Computed values

Formula; Space group; System; lab value; Method; Remark; Result
Ag3PSe4; Pmn21; nickel at the phosphorus position, site fraction 1/4; -; optPBE-vdW; doubtful: it includes the strain energy of another functional's geometry; substitution energy E_sub 0.85 eV
VW3N4; Pmm2; -; -; PBEsol; -; mean density of states in a window of roughly ±0.4 eV centred on E_F 0.502 states/eV per atom
Ba3SrSb4H4; P1; -; -; PBEsol; -; formation enthalpy -0.66 eV per atom
HfAgZn; -; thin (100)-oriented layer, ca. 8 Å thick, in the ordered crystal's own setting; -; PBEsol; -; "a 3.110 Å; b-axis length 10.72 Å; mean nearest-neighbour (NN) spacing 2.724 Å; thickness excluding van der Waals radii 6.634 Å"
SrCuSeF; P4/nmm; (100) surface, 6.0 Å film; SrCuSeF (P4/nmm): optical gap = 2.8 eV (at an unstated temperature, by optical transmission, on a film); GW (G0W0@PBEsol); -; calculated bandgap energy 2.33 eV
Hf4SSe6Te; P3m1; -; -; r2SCAN+SOC; -; mean density of states in a window of roughly ±0.4 eV centred on E_F 0.183 states/eV per atom
Sc2GaAl2N5; R-3m; -; -; DD-r2SCANH; -; "calculated widest band gap in the vicinity of the Fermi level 2.592 eV; calculated highest occupied to lowest unoccupied eigenvalue gap 2.592 eV"
Mo4S2Se5Te; P3m1; neutral sulfur on the selenium site (site 2 of 5), 36-atom simulation cell; -; r2SCAN+rVV10; -; "mean outward displacement of first-shell atoms from the defect site -0.041 Å; largest displacement of a host atom 0.042 Å"
Sc2AgGa; P4/mmm; Ge substituting for Ga, 1 in 8; -; PBEsol; -; substitution energy E_sub -0.27 eV
NaCd2InS4; I-42m; -; -; mBEEF; -; calculated bandgap energy 2.28 eV
BiTe2Br4; P-1; -; -; SCAN+rVV10; doubtful: it includes the strain energy of another functional's geometry; formation enthalpy -0.62 eV per atom
Ge13Si3; R3m; lead at the germanium position (site 9 of 13), site fraction 1/39; -; HSE06; -; substitution energy E_sub 1.00 eV
pyrite-type SiN2; -; magnesium at the silicon position, site fraction 1/16; -; HSE06; doubtful: it includes the strain energy of another functional's geometry; substitution energy E_sub 5.93 eV
CuAlTe2 (copper aluminium ditelluride); Pm; nanosheet, 3 monolayers; -; LDA; -; electron affinity χ 3.84 eV
Ni3AgSn2Bi; Cm; (010)-oriented surface, 6.3-Å-thick slab; -; r2SCAN; -; mean density of states in a window of roughly ±0.2 eV centred on E_F 0.653 states/eV per atom
TaB2; P-3m1; Mg substituting for Ta, 1 in 18; -; r2SCAN+SOC; -; substitution energy E_sub 0.25 eV
YCoAl2; Cmcm; (001) surface, 10.5 Å film; -; PBEsol; -; surface energy σ 1.74 J/m2
Sr2CaAl9; R-3m; -; -; HSE06; -; mean density of states in a window of roughly ±0.4 eV centred on E_F 0.338 states/eV per atom
Na3LiWO5; P-1; (100) surface, 10.4 Å film; -; GAM; -; electron affinity χ 0.95 eV
TaPdTe2; P21/c; nanosheet, 1L; -; rVV10; -; cleavage energy 0.49 J/m2
MnPt2Al; P4/mmm; -; -; PBEsol+SOC; not the ground state; calculated bandgap energy 0.00 eV
Ca2MgPt2; -; thin (100)-oriented layer, approximately 9 Å thick, with Ba on the outermost Ca sites; -; PBEsol; -; workfunction 2.39 eV
Mo5Cr3N8; Pmm2; neutral Mo vacancy (site 3 of 4), 32-atom cell, from the pure elements; -; r2SCAN; doubtful: the cells may be in different spin or electronic states, so their differences needn't come from the stated change; energy of formation 1.14 eV
RbBe4As2P; C2/m; -; -; WC; doubtful: it includes the strain energy of another functional's geometry; mixing energy relative to RbBe4P3 and RbBe4As3 in the R-3m structure 7.179 meV per atom